First-principles data

PbSb (space group P6/mmm), on the lattice of SnSb | DFT-PBEsol | N(E) within ~0.2 eV of E$_F$: 0.514 states/eV per atom | average Fermi velocity: 13.80 10⁵ m/s
ReMoSTe3 (space group P3m1) | DFT (LDA) (remark: doubtful: it includes the strain energy of another functional's geometry) | formation enthalpy: -0.1 eV per atom
BaSnS$_3$ (barium tin sulfide) (space group P6$_3$/mmc) | PET-OMat-S (machine-learned potential) (remark: without LO-TO splitting) | highest phonon wavenumber at q = 0 (without LO–TO splitting): 324 cm⁻¹
Y$_3$LuO$_6$ (yttrium lutetium oxide) (space group R3) | DFT-PBE | volume per atom: 14 Å3/atom
wurtzite CdS (space group P63mc), +1% biaxial strain in the (0001) plane | DFT-PBEsol | volume per atom: 25 Å3/atom [measured: unstrained CdS (P63mc): volume = 25.12 Å³/atom (diffraction)]
MgZn$_3$O$_4$ (magnesium zinc oxide) (space group Amm2), -2.4% uniaxial strain along [010] | DFT-PBEsol | E(ε) − E(0): 2.593 meV/atom | σ$_{uniaxial}$ (tensile > 0): -2.840 GPa
Na$_2$FeCdAs$_2$ (sodium iron cadmium arsenide) (space group P$\bar{4}$m2), no spin | DFT-PBE (remark: doubtful: it includes the strain energy of another functional's geometry) | energy relative to the ferromagnetically initialized state: 843.5 meV per Fe atom
LiCrTiO$_4$ (lithium chromium titanium oxide) (space group Imma) | DFT-PBEsol | volume per atom: 10 Å3/atom
Ta5P6 (space group P63/mcm) | DFT-PBE | cell length a: 6.043 Å | cell parameter along the c axis: 11.76 Å | mass density: 9.738 g/cm³ | mean distance to the closest neighbouring atom: 2.508 Å
GeSi$_7$C$_4$ (space group P3m1) | rev-vdW-DF2 | formation enthalpy: 0.2 eV per atom
Ru-Fe-Pt compound RuFe$_2$Pt (space group P4/mmm), +0.5% biaxial strain in the (001) plane | DFT-PBEsol | volume per atom: 13 Å3/atom
Sn$_3$PtS$_8$ (tin platinum sulfide) (space group R$\bar{3}$m), +1.6% biaxial strain in the (0001) plane, other dimensions held | DFT-PBEsol | mean distance to the closest neighbouring atom: 2.469 Å | distance from platinum to the closest atom in its first coordination shell: 2.385 Å | longest Pt–X distance (X = first-shell neighbor): 2.385 Å